DFT results

crystal, symmetry, system, functional, volume [Å³ per atom], lab value
FeNbO4, Cmmm, spins ferromagnetic, DFT (PBEsol), 11, FeNbO4 (P2/c): volume = 10.82 Å³/atom (diffraction)
SiC, Amm2, +2% biaxial strain in the (001) plane, PET-OMAD-S (machine-learned potential), 11, "unstrained SiC (51-layer polytype, R3m): volume = 10.34 Å³/atom (diffraction)"
hexagonal Ni2 Pd1, "P63/mmc, hexagonal", external pressure of 2.5 GPa, MEAM (force field), 13, -
In2GaAlS5O, Cm, -1.2% uniaxial strain along [010], DFT (PBEsol), 19, -